Calculated properties

- ZnIr2Sn2 (P-3m1): PBEsol elastic constant C33 273.2 GPa, elastic constant C44 64.28 GPa, Drude plasma energy (mean over directions) 5.401 eV, Drude plasma energy (in the basal plane) 5.956 eV, Drude plasma energy (along c) 4.069 eV, resistivity times mean free path, ρλ (mean over directions) 12.01 10⁻¹⁶ Ω m²
- TiHfCN (I-4m2): PBEsol elastic constant C33 559.9 GPa, elastic constant C44 177.9 GPa, Poisson's ratio (Hill average) 0.202, longitudinal speed of sound in a polycrystal 7.423 km/s, transverse speed of sound in a polycrystal 4.539 km/s, elastic Debye temperature 674.5 K [experimental value: TiHfCN (alloy, Fm-3m): Poisson's ratio 0.21 (sound velocity)]
- Sc2PdGa3 (P3m1): PBEsol elastic constant C33 77.98 GPa, elastic constant C44 59.05 GPa, Poisson's ratio (Hill average) 0.306, longitudinal speed of sound in a polycrystal 4.691 km/s, transverse speed of sound in a polycrystal 2.479 km/s, elastic Debye temperature 318.4 K
- Ca3PtO4 (I4/mmm): PBEsol elastic constant C33 171.0 GPa, elastic constant C44 0.46 GPa, Poisson's ratio (Hill average) 0.363
- Zr2Si2TeSe (P4mm): r²SCAN elastic constant C33 34.94 GPa, elastic constant C44 44.79 GPa, Poisson's ratio (Hill average) 0.157, longitudinal speed of sound in a polycrystal 4.508 km/s, transverse speed of sound in a polycrystal 2.876 km/s, elastic Debye temperature 341.6 K
- AgAlSiTe4 (I-4): PBEsol elastic constant C33 50.94 GPa, elastic constant C44 26.44 GPa, Poisson's ratio (Hill average) 0.261, longitudinal speed of sound in a polycrystal 3.319 km/s, transverse speed of sound in a polycrystal 1.888 km/s, elastic Debye temperature 202.1 K
- BaNi2Si2N (I4/mmm): HSE06 elastic constant C33 239.7 GPa, elastic constant C44 59.72 GPa, Poisson's ratio (Hill average) 0.309, longitudinal speed of sound in a polycrystal 5.780 km/s, transverse speed of sound in a polycrystal 3.037 km/s, elastic Debye temperature 406.7 K
- BaIr2Sb2 (I4/mmm): PBEsol elastic constant C33 80.70 GPa, elastic constant C44 32.43 GPa, Drude plasma energy (mean over directions) 3.835 eV, Drude plasma energy (in the basal plane) 3.586 eV, Drude plasma energy (along c) 4.290 eV, resistivity times mean free path, ρλ (mean over directions) 17.41 10⁻¹⁶ Ω m²
- Mg2Sc2Ag3Zn (P-4m2): PBEsol elastic constant C33 105.1 GPa, elastic constant C44 55.18 GPa, Poisson's ratio (Hill average) 0.313, longitudinal speed of sound in a polycrystal 4.592 km/s, transverse speed of sound in a polycrystal 2.396 km/s, elastic Debye temperature 303.9 K
- HfZrSnN (P-6m2): PBEsol elastic constant C33 266.4 GPa, elastic constant C44 95.83 GPa, Poisson's ratio (Hill average) 0.278, longitudinal speed of sound in a polycrystal 5.115 km/s, transverse speed of sound in a polycrystal 2.837 km/s, elastic Debye temperature 368.8 K
- TiAgIn (P63/mmc): PBEsol elastic constant C33 185.4 GPa, elastic constant C44 41.51 GPa, Drude plasma energy (mean over directions) 3.903 eV, Drude plasma energy (in the basal plane) 2.368 eV, Drude plasma energy (along c) 5.873 eV, resistivity times mean free path, ρλ (mean over directions) 10.66 10⁻¹⁶ Ω m²
- LaAgZnAl2 (I-4m2): PBEsol elastic constant C33 122.2 GPa, elastic constant C44 41.89 GPa, Drude plasma energy (mean over directions) 5.198 eV, Drude plasma energy (in the basal plane) 4.958 eV, Drude plasma energy (along c) 5.647 eV, resistivity times mean free path, ρλ (mean over directions) 13.70 10⁻¹⁶ Ω m²
- SrIrAs (P63/mmc): GAM elastic constant C33 82.21 GPa, elastic constant C44 23.42 GPa, Poisson's ratio (Hill average) 0.319, longitudinal speed of sound in a polycrystal 3.674 km/s, transverse speed of sound in a polycrystal 1.894 km/s, elastic Debye temperature 218.3 K
- ZrCoGe (P4/nmm): PBEsol elastic constant C33 298.3 GPa, elastic constant C44 82.11 GPa, Poisson's ratio (Hill average) 0.269, longitudinal speed of sound in a polycrystal 5.960 km/s, transverse speed of sound in a polycrystal 3.350 km/s, elastic Debye temperature 447.2 K
- SiSTe (R-3m): HSE06+D3(BJ) elastic constant C33 45.36 GPa, elastic constant C44 13.67 GPa, Poisson's ratio (Hill average) 0.356
- Hf3TiBi2P2 (P3m1): PBEsol elastic constant C33 193.8 GPa, elastic constant C44 109.2 GPa, Poisson's ratio (Hill average) 0.260, longitudinal speed of sound in a polycrystal 4.382 km/s, transverse speed of sound in a polycrystal 2.495 km/s, elastic Debye temperature 303.6 K